First-principles data

crystal  symmetry  system  functional  remark  net magnetic moment μ [Bohr magnetons per atom]  lab value
Ti3Si  Fm-3m  -  revTPSS  -  0.40  -
NbCo2Sn  Fm-3m  -  PBEsol+SOC  -  0.43  saturation moment per atom 0.13 μB (L2_1)
Ba2UMnO6  Fm-3m  -  optB88-vdW+U  doubtful: the cell isn't fully relaxed  0.29  -
Mg5CoS6  C2/m  -  HSE06  -  0.25  -
MnFe8Pt2Pd  Amm2  +4.5% shear strain between [001] and [010]  EV93  not the ground state  2.26  -
CuCo5  Cmmm  +2.25% biaxial strain in the (100) plane  MVS  -  1.56  -
ZrFeCo4  F-43m  (001) biaxial strain, ε∥ = -3.6%, ε⊥ = 0  r2SCAN  -  1.40  -
Ba2PdNiSb2  P-6m2  (0001) in-plane biaxial strain of -1.2%  HISS  doubtful: the cells may be in different spin or electronic states, so their differences needn't come from the stated change  0.05  -
Eu4Sb2O  I4/mmm  (001) in-plane biaxial strain of +1.6%  r2SCAN  -  4.00  -
γ′-TiCo3  -  -  PBEsol  -  0.63  -
Hf2VS2Se4  P-3m1  +1.6% uniaxial strain along [0001]  r2SCAN+rVV10  -  0.12  -
Co2CuIn2  I4/mmm  -  PBEsol+SOC  -  0.60  -
Co2NiAg3  P3m1  -  TPSS  -  0.69  -
VRuCoGa  F-43m  -  PBEsol  -  0.24  VRuCoGa (alloy, Pm-3m): saturation moment per atom 0.21 μB (5 K, VSM magnetisation isotherm up to 40 kOe)
C20H16Br4FeS8Se8  P-1  (010) in-plane biaxial strain of -1.6%  rVV10  -  0.08  -
Cd2MnReO6  Fm-3m  -  r2SCAN-L  doubtful  0.15  -
Rb2NaFeBr6  Immm  magnetic ordering: 120° spiral  B3LYP  -  0.00  -
Pb2RuTaO6  P4/mmm  external pressure of 5 GPa  HSE06  -  0.10  -
FeF3  Pm-3m  moments aligned ↑↑↓↓  LDA (VWN)  -  0.00  -
rutile VO2  P42/mnm  moments aligned ↑↑↓↓  HSE06  -  0.00  -
C6H16CoN10O8  P-1  +1.2% biaxial strain in the (001) plane  optPBE-vdW  -  0.07  -
SrMoFeP2  I-4m2  -  PBEsol  -  0.39  -
UCo5Si3  P4/mmm  -  rev-vdW-DF2  -  0.51  -
BaIrGeO6  P312  -  revTPSS  -  0.30  -
W5Co  Cmmm  uniaxial strain ∥ [100]: -1.5%  BEEF-vdW  -  0.28  -
V3Mn2ReCo3Pt3  P-1  (100) in-plane biaxial strain of +1.5%  PBEsol  doubtful  0.28  -
MnMoAs2  Pmn21  magnetic ordering: 90° spiral  HSE06  -  0.00  -
Ti2RuNi2Pt5  P4/mmm  -  vdW-DF2  -  0.06  -
Fe3Co4Pt3  P3m1  -  PBEsol  -  1.58  -
TiCl3  -  sheet, uniaxial ε = +2% along the shortest lattice translation  PBEsol  -  0.00  -
USiS  P4/nmm  -  HISS  -  0.66  -
Cr3Pt5  P4/mmm  on the lattice of V3Pt5  r2SCAN+rVV10  -  1.11  -